Compound & Symmetry & expt. & Method & Remark & Volume [Å3/atom] \\
\hline
M'-yttrium orthotantalate & P2/c & volume = 12.21 Å³/atom (diffraction) & PBEsol & - & 12.1 \\
RuGe & Pm-3m & - & r2SCAN & - & 13.6 \\
rhombohedral AsGaInN & R3m & - & PBEsol & - & 18.7 \\
rock-salt strontium monoxide & - & volume = 17.01 Å³/atom (diffraction) & rigid-ion Morse (force field) & - & 17.0 \\
trigonal ordered InSe0.5S0.5 & P3m1 & - & PET-MAD-S 1.6+D3(BJ) (machine-learned potential) & - & 27.7 \\
monoclinic zinc gallium telluride (ZnGa2Te4) & C2 & - & PBEsol & - & 29.6 \\
monoclinic BiSb3Te6 & Cm & - & PET-OMat-S+D3(BJ) (machine-learned potential) & - & 32.4 \\
orthorhombic AuCaPdSi2 & F222 & - & PET-MAD-S 1.6 (machine-learned potential) & - & 18.0 \\
tetragonal Cs2O8SeTe & I-4m2 & - & MACE-MPA-0 (machine-learned potential) & doubtful: it relaxed to a cell whose proportions differ from the given one's by over 8% & 25.2 \\
PdTe2 & P-3m1 & volume = 23.90 Å³/atom (113 K, diffraction) & PBE & - & 25.1 \\
rhombohedral Pb3S4SeSn2 & R3m & - & PBE & - & 26.8 \\
rhombohedral ordered Al0.75Ga0.25Sb0.75As0.25 & R3m & - & revPBE & - & 28.9 \\
orthorhombic CrHTi & Amm2 & - & PET-OMat-S (machine-learned potential) & - & 10.1 \\
orthorhombic O4Sr2Zr & Pbam & - & PBE & - & 15.3 \\
CoNiSi2 & Pmc21 & - & PBEsol & - & 11.6 \\
cubic Mg3P4Sb2 & P-43m & - & PET-MAD-S 1.6 (machine-learned potential) & - & 25.0 \\
TiV2TaO8 & Pm & - & MACE-MPA-0 (machine-learned potential) & - & 11.1 \\
InGaAlBN4 & Pm & - & SevenNet-l3i5 (machine-learned potential) & - & 10.8 \\
tetragonal barium metatitanate & - & volume = 12.86 Å³/atom (diffraction) & PBE & - & 13.5 \\
cubic ordered InP0.5As0.5 & P213 & - & PET-OMat-S (machine-learned potential) & - & 25.5 \\
C54 TiGe2 & Fddd & volume = 15.97 Å³/atom (diffraction) & r2SCAN & - & 15.8 \\
ilmenite-type LiNbO3 & R-3 & volume = 11.26 Å³/atom (diffraction) & LAK & - & 11.5 \\
tetragonal O4SnV & I41md & - & PBE & - & 11.3 \\
monoclinic ordered In0.5Ga0.25Al0.25Sb & Pm & - & MACE-MPA-0 (machine-learned potential) & - & 32.9 \\
Cs2TeCl6 & Fm-3m & volume = 31.69 Å³/atom (diffraction) & PET-MAD-S 1.6 (machine-learned potential) & - & 32.6 \\
monoclinic Ge6VW2 & C2/m & - & PBEsol & - & 14.7 \\
Mg12Co5Ni & C222 & - & EAM (force field) & doubtful: it relaxed to a cell whose proportions differ from the given one's by over 8% & 19.1 \\
tetragonal ordered CdTe0.5Se0.5 & P-4m2 & - & PBE & - & 33.1 \\
FeAsCl & Pmn21 & - & PBEsol & - & 15.7 \\
Ni2GeSi & P21 & - & PET-OMat-S (machine-learned potential) & - & 12.3 \\
monoclinic ordered In0.2Al0.8P0.5Sb0.5 & Cm & - & r2SCAN & - & 25.6 \\
tetragonal AuNi & P4/mmm & - & PET-OMat-S (machine-learned potential) & - & 14.2 \\